First-principles data

Formula & Space group & System & Functional & Remark & Result & observed \\
\hline
Dion–Jacobson phase Nb3Sr2CsO10 & - & - & r2SCAN & - & bulk modulus B0 97 GPa & - \\
thortveitite-type yttrium disilicate & - & - & r2SCAN & - & mean atomic volume 13.0 Å³/atom & volume = 12.92 Å³/atom (280 K, diffraction) \\
In8NiAs7S32 & C2, No. 5 & - & r2SCANh & the magnetic order is undecided & magnetization M 0.02 μ_B/atom & - \\
(11-20)-oriented Cd7Tb2 surface & P-3m1, No. 164 & - & r2SCAN & - & non-dissociative H2O adsorption energy with the r2SCAN functional -1.07 eV & - \\
Cd3Mg2Se5 & I-4m2, No. 119 & - & r2SCAN+U, scaled to measurement & - & Mn²⁺ emission energy (r2SCAN+U) 2.23 eV & - \\
Ni2TaGa & Fm-3m & - & r2SCAN & - & calculated bandgap 0.00 eV & - \\
SrZn2As2 & P-3m1 & - & HSE06 with spin-orbit coupling where it matters, at 300 K & - & valence-band DOS effective mass md* from HSE06 0.29 m_0 & - \\
RuAsTe & P21/c, No. 14 & - & a search for surface states (r2SCAN) & - & calculated Eg(surface, semilocal) 0.36 eV & - \\
spessartine (Al2Mn3Si3O12) & - & - & r2SCAN+U & - & bulk modulus B0 179 GPa & bulk modulus = 174.2 GPa (spessartine) \\
Nb12CoBi3O36 & P1, No. 1 & - & HSE06 & - & calculated bandgap 2.77 eV & - \\
GaMgAgSe3 & Cm, No. 8 & - & HSE06 & - & calculated minimum vertical gap between the valence and conduction bands 1.31 eV; calculated Eg (with SOC) 1.24 eV; D_calc 4.74 g cm⁻³; energy relative to the most stable decomposition products 26 meV/atom & - \\
D023-Ga3Zr & - & - & r2SCAN & - & bulk modulus B0 107 GPa & - \\
Na2CdSnS4 & Pmn21 & (230) surface & r2SCAN & - & specific surface energy 0.26 J/m² & - \\
Tl2HgSiSe4 & I-42m & - & r2SCAN & - & ΔEf -0.48 eV atom⁻¹ & - \\
Sn2BaS3 & P21/m, No. 11 & - & r2SCAN+rVV10 & - & magnetization M 0.00 μ_B/atom & - \\
(210)-oriented NiMnAs surface & Pnma, No. 62 & - & r2SCAN & - & work function 4.44 eV & - \\